First-principles data

oP10-B4Fe (pressure: 7.5 GPa) was studied in RPBE, where its average volume per atom equals 7.1 Å³ per atom. Measurements on B4Fe (Pnnm) at ambient pressure find a volume of 7.28 Å³/atom (diffraction).
Within MACE-MPA-0 (machine-learned potential), orthorhombic Co4Fe2MnNi5 (Pmm2, #25) (biaxially strained by +0.8% in the (001) plane) is found to have an average volume per atom of 11.3 Å³ per atom.
Within PBEsol, monoclinic C2HfSi (Pm, #6) is found to have an average volume per atom of 11.5 Å³ per atom.
Within SevenNet-l3i5 (machine-learned potential), monoclinic N5NbTi4 (C2/m, #12) is found to have an average volume per atom of 9.9 Å³ per atom.
Within LDA, tetragonal AsGa3Sb2 (I-4m2, #119) is found to have an average volume per atom of 25.9 Å³ per atom.
Within PBE, orthorhombic F4Ge3P4Zn3 (Imm2, #44) is found to have an average volume per atom of 19.2 Å³ per atom.
tetragonal B2CoGeV4 (I4/mcm, #140) was studied in PBE, where its average volume per atom equals 11.1 Å³ per atom.
Within r2SCAN+D3(BJ), In3AlGa2P6 (P31m) is found to have an average volume per atom of 22.7 Å³ per atom.
Within SevenNet-l3i5 (machine-learned potential), YBiAl2O6 (I-42m) is found to have an average volume per atom of 10.7 Å³ per atom.
Within PET-OMat-S+D3(BJ) (machine-learned potential), 4H-SZn (P63mc, #186) (relaxed from P63mc polymorph 2) is found to have an average volume per atom of 19.5 Å³ per atom. In the lab, SZn (P63mc) shows a volume of 19.81 Å³/atom (4-layer polytype, diffraction).
Within PBEsol, rhombohedral InNi2O6Sb (R3, #146) (biaxially strained by +1% in the (0001) plane) is found to have an average volume per atom of 11.0 Å³ per atom.
Within PET-OMat-S (machine-learned potential), ScBi2FeO6 (R3) is found to have an average volume per atom of 13.5 Å³ per atom.
Within PBE, orthorhombic Br2O11Te6 (Cmcm, #63) is found to have an average volume per atom of 18.0 Å³ per atom. In experiments on Br2O11Te6 (Cmcm), the volume is 16.93 Å³/atom (diffraction).
Within LDA, tetragonal ordered Hf0.5Zr0.5S2 (P-4m2, #115) is found to have an average volume per atom of 19.4 Å³ per atom.
pyrite IrO2 was studied in PBE, where its average volume per atom equals 9.9 Å³ per atom. Experiment gives IrO2 (P42/mnm) a volume of 10.68 Å³/atom (diffraction).
Within PET-OMat-S (machine-learned potential), tetragonal CaCu2Si2 (I4/mmm, #139) (pressure: 4 GPa) is found to have an average volume per atom of 15.6 Å³ per atom. As measured, CaCu2Si2 (I4/mmm) at ambient pressure has a volume of 16.32 Å³/atom (diffraction).
hexagonal CInScTa (P63mc, #186) (biaxially strained by +1.6% in the (0001) plane) was studied in PET-OMAD-S (machine-learned potential), where its average volume per atom equals 16.6 Å³ per atom.
tetragonal BiGaO3 (I4/mcm, #140) was studied in SevenNet-0 (machine-learned potential), where its average volume per atom equals 11.8 Å³ per atom.
Within PBEsol, cubic ordered Sn0.125Si0.875 (P-43m, #215) (+0.5% strain applied along the [110] axis) is found to have an average volume per atom of 21.7 Å³ per atom.
Within PBEsol, hexagonal PbTi3 (P63/mmc, #194) is found to have an average volume per atom of 18.0 Å³ per atom.
LiMnAsO4 (I-4) was studied in PBE, where its average volume per atom equals 14.1 Å³ per atom.
orthorhombic LiO3Ta (Cmcm, #63) was studied in LDA, where its average volume per atom equals 13.3 Å³ per atom. When LiO3Ta (R3c) is measured, the volume is 10.56 Å³/atom (diffraction).
ScLuO3 (R-3c) was studied in MACE-MPA-0 (machine-learned potential), where its average volume per atom equals 13.5 Å³ per atom.
Within GFN1-xTB (tight binding), orthorhombic Mo3ReS8 (Imm2, #44) (pressure: 1 GPa) (remark: doubtful: it relaxed to a cell whose proportions differ from the given one's by over 8%) is found to have an average volume per atom of 17.4 Å³ per atom.